{"compound": "KLaHf2O6", "space_group": "Amm2", "system": "at 5 GPa", "method": "PET-OMat-S (machine-learned potential)", "atomic volume [Å3/atom]": 13.6}
{"compound": "C16H14IN3O2", "space_group": "P1", "method": "rVV10", "remark": "doubtful: the cell isn't fully relaxed", "atomic volume [Å3/atom]": 10.4, "experiment": "volume = 10.90 Å³/atom (293 K, diffraction)"}
{"compound": "CaHgZnSi2", "space_group": "I-4m2", "method": "LDA", "atomic volume [Å3/atom]": 18.9}
{"compound": "C4H12I4N2", "space_group": "P-1", "method": "r2SCAN+SOC", "atomic volume [Å3/atom]": 15.2, "experiment": "volume = 14.31 Å³/atom (85 K, diffraction)"}
{"compound": "In1 Mn1 Rh2", "space_group": "P4/mmm", "system": "biaxial ε∥ = +2%, (001) plane", "method": "SevenNet-0 (machine-learned potential)", "atomic volume [Å3/atom]": 15.7}
{"compound": "Bi1 Ga1 Se2 Te1", "space_group": "P3m1", "system": "biaxial ε∥ = -0.8%, (0001) plane", "method": "rev-vdW-DF2", "atomic volume [Å3/atom]": 26.8}
{"compound": "Se3 Sn2 Sr1", "space_group": "Immm", "system": "+2.4% [010] uniaxial strain", "method": "PBEsol", "atomic volume [Å3/atom]": 28.3}
{"compound": "Au2In4Sn", "space_group": "I4mm", "method": "PBEsol", "atomic volume [Å3/atom]": 22.6}
{"compound": "ordered TaSi0.5Ge0.5", "space_group": "Pmc21", "method": "PBEsol", "atomic volume [Å3/atom]": 15.8}
{"compound": "TeSO4", "space_group": "C2/c", "system": "at 2 GPa", "method": "rev-vdW-DF2", "atomic volume [Å3/atom]": 16.4}
{"compound": "Mn4SSe2Te", "space_group": "Pmm2", "system": "at 2 GPa", "method": "SevenNet-l3i5 (machine-learned potential)", "atomic volume [Å3/atom]": 25.5}
{"compound": "Cd6 Hg2 S7 Se1", "space_group": "P3m1", "system": "biaxial ε∥ = -1%, (11-20) plane", "method": "PBEsol", "atomic volume [Å3/atom]": 25.2}
{"compound": "Cl6 Ni1 Zn1", "space_group": "R-3", "method": "optB88-vdW", "atomic volume [Å3/atom]": 20.3}
{"compound": "C2 I4 O2 Pt2", "space_group": "C2/c", "method": "rVV10", "atomic volume [Å3/atom]": 28.3}
{"compound": "C10H8N2", "space_group": "P21/c", "system": "under 3 GPa", "method": "PET-MAD-S 1.6+D3(BJ) (machine-learned potential)", "atomic volume [Å3/atom]": 8.6, "experiment": "C10H8N2 (P21/c) at ambient pressure: volume = 10.67 Å³/atom (100 K, diffraction)"}
{"compound": "Au1 Zn1", "space_group": "P21/m", "method": "PBEsol", "atomic volume [Å3/atom]": 15.3, "experiment": "Au1 Zn1 (Pm-3m): volume = 15.58 Å³/atom (diffraction)"}
{"compound": "Pd1 Ti1", "space_group": "Pm-3m", "system": "under 16 GPa", "method": "EAM (force field)", "atomic volume [Å3/atom]": 15.4, "experiment": "Pd1 Ti1 (Pm-3m) at ambient pressure: volume = 16.08 Å³/atom (diffraction)"}
{"compound": "Ba3NiNb2O9", "space_group": "P-3m1", "system": "-0.75% uniaxial strain along [11-20]", "method": "r²SCAN", "atomic volume [Å3/atom]": 13.5}
{"compound": "UGa2", "space_group": "P6/mmm", "method": "PBEsol", "remark": "doubtful: the cell's symmetry or starting geometry may have kept it from a lower structure", "atomic volume [Å3/atom]": 17.9, "experiment": "volume = 20.52 Å³/atom (diffraction)"}
{"compound": "Mo1 Se4 Te2 W2", "space_group": "P3m1", "system": "biaxial ε∥ = +0.75%, (0001) plane", "method": "HSE06+D3", "atomic volume [Å3/atom]": 22.6}
{"compound": "Au1 Ni2 Pt2 Sc1", "space_group": "Imm2", "system": "biaxial ε∥ = +1.6%, (001) plane", "method": "r2SCAN+rVV10", "atomic volume [Å3/atom]": 15.0}
{"compound": "O6 Pb1 Ta2", "space_group": "P4/mmm", "method": "MACE-MPA-0 (machine-learned potential)", "atomic volume [Å3/atom]": 14.3}
{"compound": "Fe11 Ir4 Mn1", "space_group": "Pm-3m", "system": "biaxial ε∥ = -0.8%, (001) plane", "method": "PBEsol", "atomic volume [Å3/atom]": 12.1}
{"compound": "Au1 Bi2 Zr6", "space_group": "P-62m", "method": "vdW-DF-cx", "atomic volume [Å3/atom]": 22.7}
{"compound": "B1 Mg3 N3", "space_group": "P4/mmm", "method": "HSE06", "atomic volume [Å3/atom]": 10.6, "experiment": "B1 Mg3 N3 (P63/mmc): volume = 12.46 Å³/atom (diffraction)"}
{"compound": "Ir6 Mo1 Nb1", "space_group": "P-6m2", "system": "+1.6% [1-100] uniaxial strain", "method": "r²SCAN", "atomic volume [Å3/atom]": 14.8}
{"compound": "ordered Zr2Te2.5S0.5", "space_group": "C2/m", "method": "r²SCAN", "atomic volume [Å3/atom]": 26.8}
{"compound": "BeNa2GeO4", "space_group": "I-4", "method": "r²SCAN", "atomic volume [Å3/atom]": 11.1}
{"compound": "Cr4 V1 W1", "space_group": "Pmma", "method": "PET-OMat-S (machine-learned potential)", "atomic volume [Å3/atom]": 12.8}
{"compound": "Ca1 Ni1 Sb2", "space_group": "P4/nmm", "method": "r²SCAN", "atomic volume [Å3/atom]": 23.5}
{"compound": "P1 Sc2 Se1", "space_group": "Pmmn", "system": "biaxial ε∥ = -0.75%, (001) plane", "method": "HSE06", "atomic volume [Å3/atom]": 19.2}
{"compound": "GaAlNSb", "space_group": "P3m1", "method": "PET-MAD-S 1.6 (machine-learned potential)", "atomic volume [Å3/atom]": 18.9}